Computed values

Task: estimate the rVV10 result for the (0001) facet of MgSnP in R-3m, rhombohedral (9.1 Å thick).
Answer: valence band maximum below the vacuum level 3.35 eV

Q: What does r2SCAN give for the (110) facet of OsRuP4 in P2/m, monoclinic (5.0 Å thick)?
A: The valence band maximum below the vacuum level is 4.81 eV.

Task: estimate the optB88-vdW result for the (100) facet of K2PdS2 in Immm, orthorhombic (10.8 Å thick).
Answer: valence band maximum below the vacuum level 3.10 eV

Task: estimate the AM05 result for the (11-20) facet of Hg2Zn3Se3Te2 in R3m, rhombohedral (8.5 Å thick).
Answer: valence band maximum below the vacuum level 5.23 eV

Q: What does HSE06 give for the (100) surface of BaSr2O3 in Immm (9.2 Å film)?
A: The valence band maximum below the vacuum level is 3.59 eV.

Q: What does PBEsol give for the (010) facet of BaCaSn in Pnma, orthorhombic (7.9 Å thick)?
A: The valence band maximum below the vacuum level is 3.03 eV.

Task: estimate the HSE06 result for a (010)-oriented film of Tl4InI5 (thickness of about 10 Å, with substitution of the outermost In by Au).
Answer: valence band maximum below the vacuum level 5.43 eV

Q: What does HISS+SOC give for the (010) surface of MgTe in Pmmn (7.0 Å film)?
A: The valence band maximum below the vacuum level is 6.27 eV.

Q: What does PBEsol give for the (110) facet of Ag2HgGeS2Se2 in Fmm2, orthorhombic (5.8 Å thick)?
A: The valence band maximum below the vacuum level is 5.76 eV.

Q: What does WC give for the (001) surface of CoPSe in Pbca (11.1 Å film)?
A: The valence band maximum below the vacuum level is 4.82 eV.

Q: What does PBEsol+D3(BJ) give for a 2D sheet of Li2TeCl6 in P-31m, trigonal (2-layer slab)?
A: The valence band maximum below the vacuum level is 7.17 eV.

Task: estimate the r2SCAN result for the (010) facet of SrW2O6 in C2/m, monoclinic (8.8 Å thick).
Answer: valence band maximum below the vacuum level 6.14 eV

Q: What does HISS give for the (110) facet of Rb3RhH6 in Fm-3m, cubic (9.1 Å thick)?
A: The valence band maximum below the vacuum level is 5.20 eV.

Q: What does HSE06 give for the (100) facet of ordered In0.6Al0.4P in C2, monoclinic (9.0 Å thick)?
A: The valence band maximum below the vacuum level is 4.97 eV.

Q: What does r2SCAN give for the (010) facet of Zr2CoS4 in Cm, monoclinic (5.4 Å thick) (remark: doubtful)?
A: The valence band maximum below the vacuum level is 4.55 eV.

Task: estimate the r2SCAN+rVV10 result for a 2D sheet of ordered GeS0.5Se0.5 in P2_1/c, monoclinic (2-layer slab).
Answer: valence band maximum below the vacuum level 5.04 eV
In experiments on GeS0.5Se0.5 (alloy, Pnma), the ionisation energy is 5.6 eV (XPS).

Task: estimate the PBEsol result for the (010) facet of LiCNS in Pnma, orthorhombic (7.3 Å thick) (remark: doubtful: the cells may differ in a second way, such as a distortion that only some of them made, so their differences needn't come from the stated change).
Answer: valence band maximum below the vacuum level 6.39 eV

Q: What does PBEsol give for the (110) facet of GeSiC in I4_1md, tetragonal (3.6 Å thick)?
A: The valence band maximum below the vacuum level is 4.49 eV.

Q: What does r2SCAN give for Se substituting for S in a sheet of In2TeS (1 in 9) (remark: doubtful)?
A: The valence band maximum below the vacuum level is 5.95 eV.

Task: estimate the HSEsol result for a 2D sheet of PoHgSe2 in C2/m, monoclinic (2-layer slab).
Answer: valence band maximum below the vacuum level 5.28 eV

Task: estimate the r2SCAN+rVV10 result for the (110) facet of CaAg2TeSe4 in Imma, orthorhombic (11.3 Å thick).
Answer: valence band maximum below the vacuum level 4.93 eV

Q: What does r2SCAN+D4 give for the (010) facet of monoclinic Ba2BiSbO6 (9.0 Å thick)?
A: The valence band maximum below the vacuum level is 4.88 eV.

Q: What does LDA give for the (101) facet of scheelite ZrGeO4 (13.3 Å thick)?
A: The valence band maximum below the vacuum level is 6.24 eV.

Q: What does r2SCAN+rVV10 give for a sheet of CoSb2O3Br2 in P-1 (2 layers) (remark: not the ground state)?
A: The valence band maximum below the vacuum level is 5.76 eV.